Calculated properties

Formula; Space group; Case; Theory; Remark; Result; measured
trigonal Ga8Te4Se3S; P3m1, No. 156; -; r2SCAN+rVV10; -; computed lowest direct band-gap energy E_dir 0.542 eV; -
monoclinic Sn6SiC5; Cm, No. 8; -; DFT-r2SCAN; -; "unit-cell edge length a 14.48 Å; b 3.263 Å; lattice constant c 10.48 Å; calculated density 5.942 g/cm3; nearest-neighbor distance averaged over all atoms 2.006 Å; interaxial angle β in the conventional cell 115.4 °"; -
trigonal InHgB2C2; P-3m1, No. 164; in the LiHgB2C2 lattice; DFT (LDA); -; DOS within ~0.2 eV of EF 0.251 states/eV per atom; -
monoclinic RbKLa2S4; C2/m, No. 12; -; DFT-PBE; -; formation energy -1.9 eV atom⁻¹; -
Fe6CoPdNi2; P4mm; -; DFT-PBEsol; -; computed band gap 0.0 eV; -
fluorite-type LuH2; -; -; PET-OMAD-S (machine-learned potential); without LO-TO splitting; highest Γ-point phonon frequency 1189 cm^-1; highest zone-centre phonon = 1200 cm⁻¹ (powder, Raman spectroscopy)
tetragonal Sn3Si; P-4m2, No. 115; -4.5% (100) biaxial strain; DFT-PBE; -; "E_strain 37.23 meV/atom; average of the two in-plane principal stresses (tension taken as positive) -4.178 GPa"; -
rhombohedral Zn2ZrTiO6; R-3, No. 148; ordered R-3 structure with 100% unlike-atom pairs; DFT (LDA); -; me* 3.01 m₀; -
trigonal PdNi2; P-3m1, No. 164; -; PET-OMat-S (machine-learned potential); -; B0 187 GPa; -
monoclinic MgSnGe2N4; Cm, No. 8; external pressure of 20 GPa; DFT-r2SCAN; -; computed lowest direct band-gap energy E_dir 1.755 eV; -
zinc blende SnC; F-43m, No. 216; uniaxial [110] strain of +1.6%, laterally clamped; DFT-r2SCAN; -; computed lowest direct band-gap energy E_dir 0.903 eV; -
cubic Co3O4; Fd-3m, No. 227; -0.75% (111) biaxial strain; DFT-PBEsol; not the ground state; "unit-cell edge length a 7.962 Å; calculated density 6.339 g/cm3; nearest-neighbor distance averaged over all atoms 1.893 Å; smallest first-neighbour distance of cobalt 1.891 Å; largest Co–ligand distance in the first coordination shell 1.900 Å; strain perpendicular to the (111) plane 0.754 %"; unstrained Co3O4 (spinel, Fd-3m): a = 8.066 Å, density = 6.0591 g/cm³ (301 K)
Gd2CuAl12; P4/nbm; -; PBE+U; -; total magnetic moment per atom 0.0 Bohr magnetons per atom; -
trigonal Hg2SSe; P3m1, No. 156; -; DFT-r2SCAN; -; atomic volume 28 Å^3/atom; -
tetragonal ZnSbAsO; P4/nmm, No. 129; external pressure of 3 GPa; LAK; -; DOS within ~0.2 eV of EF 0.087 states/eV per atom; -
tetragonal PbHfO2S; P4/mmm, No. 123; external pressure of 10 GPa; HSE06@PBE; -; computed lowest direct band-gap energy E_dir 1.812 eV; -
GaSb; -; -; r2SCAN+D4; -; hole effective mass mh* harmonically averaged over directions 0.064 m₀; hole mass = 0.06 m_e (smallest effective mass)
orthorhombic Ti3MoCN; Imm2, No. 44; -; DFT-r2SCAN; -; atomic volume 13 Å^3/atom; -
hexagonal NbP; P-6m2, No. 187; -; MACE-MPA-0 (machine-learned potential); -; formation energy -1.0 eV atom⁻¹; -
trigonal HfTi4Se10; P-3m1, No. 164; +0.75% [1-100] uniaxial strain; PBE+D3(BJ); -; atomic volume 21 Å^3/atom; -
hexagonal Co2Si; P-62m, No. 189; in the Pt2Si lattice; DFT-PBEsol; -; "DOS within ~0.2 eV of EF 1.324 states/eV per atom; DOS spin polarization near EF -79.48 %; largest single-site spin moment (m_max) 1.397 μB"; -
magnetite (Fe3O4); Fd-3m; at 4 GPa; DFT-PBE; -; computed band gap 0.0 eV; -
cubic BAs; F-43m, No. 216; +3.38% [110]/[001] shear strain; DFT-r2SCAN; -; me* 0.30 m₀; -
Bi2S3; -; sheet, -1% biaxial strain in its plane; DFT-HSE06; -; computed band gap 2.3 eV; -